Task: estimate the PBE result for Pd5IrGeSi2 (space group Amm2).
Answer: volume 15 Å³/atom

Task: estimate the PET-OMat-S (machine-learned potential) result for the strontium silver bismuth phosphide SrAg2BiP (space group I4mm).
Answer: energy of formation -0.3 eV/atom

Q: What does PET-MAD-S 1.6 (machine-learned potential) give for the barium zirconium titanium oxide Ba2ZrTiO6 (space group Fm-3m) (+1% uniaxial strain along [001])?
A: The energy relative to the unstrained cell is 1.113 meV/atom and the uniaxial stress, positive in tension is 2.540 GPa.

Task: estimate the PBEsol result for the magnesium zinc oxide MgZnO2 (space group Pmc2_1) (+1% uniaxial strain along [100]) (remark: without LO-TO splitting).
Answer: top optical phonon 544 cm-1

Q: What does LDA give for MnPtCuNi5 (space group Pmmm)?
A: The density of states within about 0.2 eV of the Fermi level is 1.414 states/eV per atom, the spin polarisation near the Fermi level is -24.11 % and the largest spin moment on one atom is 3.006 μB.

Task: estimate the HSE06@PBE result for Mo2S3Se (space group P2_1/m) (-2.4% biaxial strain in the (001) plane).
Answer: calculated smallest direct gap 1.706 eV

Q: What does LDA give for In2ScGa2AlN6 (space group Cm) (+1% uniaxial strain along [001], other dimensions held)?
A: The calculated smallest direct gap is 1.397 eV.

Task: estimate the LDA result for a sheet of hafnium tin selenide HfSnSe4 (-1% uniaxial strain along a shortest lattice vector).
Answer: work function 6.1 eV

Task: estimate the PET-OMat-S+D3(BJ) (machine-learned potential) result for Rb2PbSnI6 (space group P4/mmm).
Answer: energy of formation -1.2 eV/atom

Task: estimate the PBE0@PBE result for β-Lu2Si2O7 (+1.2% uniaxial strain along [100]).
Answer: calculated band gap 7.4 eV
In the lab, unstrained Lu2Si2O7 (C2/m) shows an optical gap of 7.15 eV (10 K, exciton peak in synchrotron VUV luminescence excitation).

Task: estimate the r2SCAN result for the yttrium tantalum niobium oxide Y2TaNbO8 (space group C2).
Answer: mean electron mass 3.25 m_e

Q: What does MACE-MPA-0 (machine-learned potential) give for the lanthanum chromium nickel oxide La2CrNiO6 (space group R-3)?
A: The volume is 12 Å³/atom.

Q: What does PBE give for the zirconium niobium carbide ZrNb3C4 (space group R-3m)?
A: The density of states within about 0.2 eV of the Fermi level is 0.326 states/eV per atom.

Task: estimate the PBE result for the magnesium zinc selenide MgZnSe2 (space group R-3m) (at 0.5 GPa).
Answer: change in volume -0.749 %

Q: What does PBE give for the titanium vanadium oxide TiVO3 (space group R3c) (-2.4% biaxial strain in the (11-20) plane, other dimensions held)?
A: The net moment is 0.3 μB/atom.

Q: What does AM05 give for A15 Cr3Pt (started as Pm-3n) (remark: doubtful: it includes the strain energy of another functional's geometry)?
A: The energy of formation is 0.0 eV/atom.